Simulation summary

Within PBEsol, CdAgPO4 in Cmcm is found to have a lattice constant a of 5.567 Å, a lattice constant b of 9.044 Å, a lattice constant c of 6.876 Å, a density of 6.049 g/cm³, a mean distance to the nearest neighbour of 1.757 Å and a shortest distance from P to its first shell of neighbours of 1.541 Å. 2H-GaAs was studied in PBE, where its lattice constant a equals 4.053 Å, its lattice constant c equals 6.681 Å, its density equals 5.054 g/cm³ and its mean distance to the nearest neighbour equals 2.487 Å. As measured, it has a = 3.989, c = 6.564 Å (powder). As measured, GaAs (cubic, F-43m) has a density of 5.32 g/cm³ (298 K).